Task: estimate the PBEsol result for CdCu<sub>4</sub>S<sub>6</sub>Sn [P2/m, monoclinic].
Answer: softest optical mode frequency at q = 0 (negative if unstable) 43.94 cm-1

Task: estimate the PET-OMat-S (machine-learned potential) result for Co<sub>3</sub>CuNi<sub>2</sub> [Amm2, orthorhombic].
Answer: volume 11.0 Å3/atom

Q: What does BEEF-vdW give for Al<sub>2</sub>Hf<sub>2</sub>Ni<sub>3</sub>Pd [P3m1, trigonal] (ε_[11-20] = -0.5%, uniaxial)?
A: The electronic DOS in a window of about ±0.2 eV centered on the Fermi energy is 0.603 states/eV per atom.

Q: What does HSE06+D3 give for C<sub>10</sub>H<sub>4</sub>N<sub>2</sub>S<sub>2</sub> [P-1, triclinic]?
A: The calculated VBM–CBM gap is 2.68 eV.

Q: What does r2SCAN give for Se<sub>5</sub>Sn<sub>2</sub>Zn<sub>3</sub> [I4/mmm, tetragonal]?
A: The volume is 22.3 Å3/atom.

Task: estimate the PBEsol result for SiGeO4 [I-4].
Answer: volume 15.4 Å3/atom

Task: estimate the HISS result for CdGd3O [R-3m].
Answer: largest local magnetic moment (spin contribution) 7.085 μ_B

Task: estimate the SevenNet-l3i5 (machine-learned potential) result for Ag2CdSnS4 [Ama2] (remark: without LO-TO splitting).
Answer: highest optical phonon frequency at Γ 327 cm-1

Q: What does PBEsol give for S<sub>3</sub>Zr<sub>2</sub> [C2/m, monoclinic]?
A: The R at 589 nm is 30.13 %, the n(589 nm) is 1.843, the extinction coefficient at 589 nm is 1.571, the n(193 nm) is 2.209 and the extinction coefficient at 193 nm is 2.051.

Task: estimate the MACE-MPA-0 (machine-learned potential) result for μ-Co<sub>7</sub>Mo<sub>6</sub> (4.5 GPa).
Answer: volume 12.4 Å3/atom
When Co7Mo6 (R-3m) at ambient pressure is measured, the volume is 12.90 Å³/atom (diffraction).

Task: estimate the GW (G0W0 from PBE) result for rock-salt RbCl [Fm-3m].
Answer: calculated direct band gap 7.842 eV
When it is measured, the band gap is 8.2 eV (NaCl type).

Q: What does r2SCAN+D3(BJ) give for At<sub>2</sub>Sr [P-3m1, trigonal]?
A: The volume is 48.8 Å3/atom.

Q: What does r2SCAN+D3(BJ) give for ordered In<sub>0.75</sub>Ga<sub>0.25</sub>Te<sub>0.25</sub>Se<sub>0.75</sub> [R3m, rhombohedral] (ε_[11-20] = -0.8%, uniaxial)?
A: The strain energy is 0.390 meV atom⁻¹ and the applied uniaxial stress (σ > 0 for tension) is -0.501 GPa.

Task: estimate the r2SCAN result for Y2NiPdGa [Imm2] (on the lattice of Y2NiPdSi).
Answer: mean nearest-neighbor separation 2.642 angstrom and average distance from the Ga site to its 4 nearest neighbors 2.505 angstrom

Q: What does PBEsol give for La2STeH2 [P-3m1] (+1% uniaxial strain along [1-100])?
A: The volume is 19.6 Å3/atom.

Q: What does PBEsol give for ordered Pt<sub>2</sub>AgIn<sub>0.5</sub>Ga<sub>0.5</sub> [P4/mmm, tetragonal] ((001) in-plane biaxial strain of +2%)?
A: The volume is 16.0 Å3/atom.